Computed values

| Compound | Symmetry | Case | Method | Remark | Result | experimental value |
|---|---|---|---|---|---|---|
| Cs5CuBi2(10-10) surface | R-3m, #166 | 5.6 Å film | DFT (r2SCAN) | doubtful: the run may have ended in a false, metastable or unconverged electronic or spin state | ionization potential 1.68 eV | - |
| Pt5Au4 | I4/mmm | (100) surface, 8.5 Å film | hybrid DFT (HSE06) | - | DOS near EF (about ±0.2 eV) 0.661 states/eV per atom | - |
| FrY2F7 | Cmmm, #65 | neutral fluorine-site vacancy (V_F) (site 1 of 3), 30-atom cell, from the pure elements | DFT (r2SCAN) | - | defect formation energy 6.82 eV | - |
| Co4Pt5Ni | P4/mmm, #123 | - | AM05 | - | DOS near EF (about ±0.2 eV) 1.177 states/eV per atom; spin polarisation near the Fermi level -59.49 %; maximum spin magnetic moment on a single atom 1.873 μB | - |
| TiNiAg | I4mm, #107 | - | r2SCAN+rVV10 | - | DOS near EF (about ±0.4 eV) 0.434 states/eV per atom | - |
| beta-CuCNS | P6_3mc, #186 | copper-site palladium (Pd_Cu), 1 in 8 | r2SCANh | - | calculated width of the largest electronic gap close to EF 2.453 eV; calculated energy gap between occupied and unoccupied states 0.000 eV | undoped CuCNS (P63mc): band gap 3.6 eV |
| Y2CuGa | Fm-3m | (110) surface, 4.9 Å film | optB88-vdW | doubtful | WF 3.65 eV | - |
| Sc19SbGe12 | P312 | - | r2SCAN+SOC | - | DOS near EF (about ±0.4 eV) 0.591 states/eV per atom | - |
| Sc2RhZn | Fm-3m, #225 | - | hybrid DFT (HSE06) | - | DOS near EF (about ±0.2 eV) 0.459 states/eV per atom; mean Fermi velocity ⟨vF⟩ 6.858 10⁵ m/s | - |
| InGaAl3As5 | Cm | neutral Cu interstitial, 30-atom cell | DFT (r2SCAN) | - | maximum displacement of a host atom from its unrelaxed position 0.094 Å | - |
| NbWMo6 | P4/mmm, #123 | neutral antisite tungsten on the molybdenum sublattice (W_Mo) (site 1 of 3), 32-atom cell, from the pure elements | OFR2 | doubtful: it includes the strain energy of another functional's geometry | defect formation energy -0.03 eV | - |
| BaCuP2O7 | P-1 | - | HLE16 | - | maximum spin magnetic moment on a single atom 0.539 μB | - |